Simulation summary

With MACE-MPA-0+D3(BJ) (machine-learned potential), we obtain for the mercury zinc sulfide HgZnS2 [P3m1, trigonal] a compression modulus of 67 GPa.
Calculations on AlBNAs [P-6m2, hexagonal] with PBE+D3(BJ) yield a compression modulus of 79 GPa.
Calculations on NbReSi4 [C2/m] (+2.4% biaxial strain in the (001) plane) with GGA-PBE yield a longest center-to-vertex distance in the Nb coordination polyhedron of 2.699 Å and a strain perpendicular to the (001) plane of -1.245 %.
Calculations on the indium gallium selenide InGaSe2 [P-6m2, hexagonal] with LDA yield a theoretical lowest direct bandgap of 0.432 eV.
With MACE-MPA-0 (machine-learned potential), we obtain for TaNb3O8 [C2/m] (-1% uniaxial strain along [100]) a mean atomic volume of 12 Å³ per atom.
Calculations on the lithium manganese vanadium oxide Li2MnV3O8 [R3m, rhombohedral] (relaxed from R3 at 2 GPa) with LAK yield a net spin moment of 0.6 μB/atom.
Calculations on Li3SbNi2O6 [C2/c, monoclinic] (ε_biax = +1.5% in the (100) plane) with PBEsol+U yield a largest local magnetic moment (spin contribution) of 1.692 μ_B. In experiments on unstrained Li3SbNi2O6 (C2/m), the ordered moment is 1.62 μB (for Ni, low-temperature neutron powder diffraction).
Calculations on SnGeCSe [R3m, rhombohedral] with GGA-PBEsol yield a theoretical density of 5.471 g/cm³, a mean nearest-neighbour distance of 2.215 Å, an a of 4.080 Å, a c-axis lattice parameter of 17.84 Å and an average distance from the Se site to its 4 nearest neighbors of 2.585 Å.
Calculations on zinc-blende GeC [F-43m, cubic] with revTPSS (remark: doubtful: it includes the strain energy of another functional's geometry) yield a ΔH_f of 0.3 eV atom⁻¹.
With rev-vdW-DF2, we obtain for hcp Ru a mean atomic volume of 14 Å³ per atom. When Ru (P63/mmc) is measured, the volume is 13.57 Å³/atom (diffraction).
With SevenNet-l3i5 (machine-learned potential), we obtain for the cadmium zinc oxide CdZnO2 [P3m1, trigonal] a compression modulus of 110 GPa.
With PET-OMat-S (machine-learned potential), we obtain for the titanium vanadium oxide TiVO4 [I-4m2, tetragonal] an energy difference ΔE with respect to the Cm phase of 20.72 meV/atom.